DFT results

CaCo2P2 (I4/mmm) | r2SCAN meta-GGA | electronic DOS in a window of about ±0.2 eV centered on the Fermi energy: 0.452 states/eV per atom | spin polarization near EF: 22.40 % | maximum local spin moment: 0.681 Bohr magnetons; vs measured: ordered moment = 0.32 μB (collapsed tetragonal, powder, for Co, neutron diffraction)
cubic zirconium(III) nitride | r²SCAN+SOC | electronic DOS in a window of about ±0.2 eV centered on the Fermi energy: 0.324 states/eV per atom | Fermi-surface average of vF: 10.39 10⁵ m/s
CuAl (R-3m), (11-20) surface, 8.2 Å film | WC (remark: doubtful) | electronic DOS in a window of about ±0.2 eV centered on the Fermi energy: 0.485 states/eV per atom
Na2Au3 (Immm, no. 71), (100) slab, 4.8 Å film | PBE+D3(BJ) | electronic DOS in a window of about ±0.2 eV centered on the Fermi energy: 0.553 states/eV per atom
Nb2CN (R-3m, no. 166), (11-20) slab, 6.3 Å film | DFT (PBEsol) | electronic DOS in a window of about ±0.2 eV centered on the Fermi energy: 0.606 states/eV per atom
PdNiSeTe (P3m1, no. 156) | DFT (PBE) | electronic DOS in a window of about ±0.2 eV centered on the Fermi energy: 0.598 states/eV per atom | Fermi-surface average of vF: 4.264 10⁵ m/s
FeB-type HfSi (Pnma), (100) surface, 13.7 Å film | DFT (PBEsol) | electronic DOS in a window of about ±0.2 eV centered on the Fermi energy: 0.508 states/eV per atom
β-cobalt metal, (111) slab, 16.0 Å film | DFT (PBE) | electronic DOS in a window of about ±0.2 eV centered on the Fermi energy: 1.001 states/eV per atom | spin polarization near EF: -69.49 % | maximum local spin moment: 1.767 Bohr magnetons